Crystal, Symmetry, Case, Method, Remark, Result, experimental value
SrO₃ (strontium oxide), "Aea2, no. 41", -, M11, -, calculated smallest direct gap 10.22 eV, -
K₂SnHfSe₄ (potassium tin hafnium selenide), "P2/m, no. 10", sheared by +3.38% between the [100] and [010] axes, HISS+SOC, -, calculated smallest direct gap 0.881 eV; energy relative to the unstrained cell 3.220 meV/atom; shear stress 1.082 GPa, -
CaSn2Se3, Immm, -, DD-RSH-CAM, -, calculated smallest direct gap 0.918 eV, -
ordered Cd₀.₇₅Zn₀.₂₅Te, "R3m, no. 160", -, DFT-PBEsol, -, calculated smallest direct gap 0.642 eV, -
CdHfN2, I-42d, on the lattice of ZnHfN2, DFT-HSE06, -, calculated smallest direct gap 3.793 eV, -
BePbS₂ (beryllium lead sulfide), "Pmc2₁, no. 26", -, r²SCAN+SOC, -, calculated smallest direct gap 1.799 eV, -
4H-SiC, P63mc, -2.4% biaxial strain in the (0001) plane, DD-RSH-CAM, -, calculated smallest direct gap 4.562 eV, "unstrained SiC (cubic, F-43m): smallest direct gap 6.0 eV (300 K)"
CsYS₂ (cesium yttrium sulfide), "P6₃/mmc, no. 194", -, WC, -, calculated smallest direct gap 2.622 eV, -
ordered Si₀.₅Ge₀.₅, "Pmma, no. 51", "biaxial ε_∥ = +4.5%, (010) plane", revM11, "doubtful: the step to a band edge, which was taken from another method's bands, may not hold here", calculated smallest direct gap 4.615 eV, -
CsTlTeSe₄, "Cm, no. 8", -, DFT (LDA), -, calculated smallest direct gap 0.855 eV, -
Hf₂TiS₅Se, "Cm, no. 8", uniaxial strain ∥ [100]: +1.5%, r²SCAN+D3(BJ), -, calculated smallest direct gap 0.694 eV, -
anatase-type TaNO, -, -, DFT-HSE06, -, calculated smallest direct gap 3.075 eV, "TaNO (C2/m): smallest direct gap 2.59 eV (powder, optical)"
Y₃ScO₆ (yttrium scandium oxide), "R3̄, no. 148", "+2% strain along the [112̄0] axis, no transverse cell relaxation", DFT-HSE06, -, calculated smallest direct gap 6.102 eV, -
K₃WO₃F₃, "R3, no. 146", -, DFT-PBEsol, -, calculated smallest direct gap 4.598 eV, "K3WO3F3 (monoclinic, Cm): band gap 4.3 eV (298 K, minimum energy of interband transitions)"
HgSb₂S₂Cl₂, "C2/m, no. 12", -, rSCAN, -, calculated smallest direct gap 1.473 eV, -
LiO (lithium oxide), "P6̄m2, no. 187", under 12 GPa pressure, DFT-PBEsol, -, calculated smallest direct gap 2.336 eV, "LiO (P63/mmc) at ambient pressure: optical gap 3.0 eV (powder, 295 K, UV/Vis diffuse reflectance)"